Computed values

When the La2PtSi2 (010) surface [C2/m, No. 12] (8.6 Å slab) is calculated with HSE06, the work function is 3.3 eV.

When the Co2Ag2Cu (11-20) surface [R3m, No. 160] (4.0 Å slab) is calculated with r²SCAN, the work function is 4.3 eV.

We ran optPBE-vdW on the BaMn2C2 (100) surface [I4/mmm, No. 139] (8.9 Å slab) and found that its work function is 3.4 eV.

We ran GGA-PBEsol on the (101) surface of BaRh2Ge2 [I4/mmm] (11.8 Å film) and found that its work function is 4.2 eV.

We ran GGA-PBEsol on the VMo2B2 (101) surface [P4/mbm, No. 127] (6.9 Å slab) and found that its work function is 4.0 eV.

When the Sc3Pd2Al3Si (10-10) surface [P-62m, No. 189] (18.4 Å slab) is calculated with OFR2, the work function is 3.5 eV.

We ran HSE06 on the (100) surface of perovskite SrIrO3 [Pnma] (8.4 Å film) (remark: doubtful: the cells may differ in a second way, such as a distortion that only some of them made, so their differences needn't come from the stated change) and found that its work function is 4.9 eV. As measured, SrIrO3 (orthorhombic perovskite, Pnma) has a work function of 5.3 eV (film, XPS secondary electron cut-off).

When the SrNiGa3 (100) surface [I4mm, No. 107] (6.4 Å slab) is calculated with r2SCAN+rVV10, the work function is 3.7 eV.

When the CaCoMnGe2 (100) surface [I-4m2, No. 119] (5.9 Å slab) is calculated with HSE06 (remark: doubtful), the work function is 3.7 eV.

We ran r²SCAN on the (110) surface of Y4AgZn [P4/mmm] (12.5 Å film) and found that its work function is 3.0 eV.

We ran HISS on the BaTeSe (100) surface [Imm2, No. 44] (8.7 Å slab) (remark: doubtful) and found that its work function is 4.9 eV.

We ran r²SCAN on a sheet of PdZrMoSe6 [Cm, No. 8] (1 monolayer) (remark: doubtful) and found that its work function is 5.6 eV.

When the MnBiO4 (010) surface [Cmmm, No. 65] (10.1 Å slab) is calculated with HSE06, the work function is 6.2 eV.

When the TiSiC2 (100) surface [P-4m2, No. 115] (4.8 Å slab) is calculated with GGA-PBEsol, the work function is 4.4 eV.

When the TiRh5 (100) surface [Cmmm, No. 65] (3.8 Å slab) is calculated with r2SCAN+D3(BJ), the work function is 4.8 eV.

We ran r2SCAN+D3(BJ) on the Ti6TaIn5 (010) surface [Cmmm, No. 65] (6.6 Å slab) and found that its work function is 4.4 eV.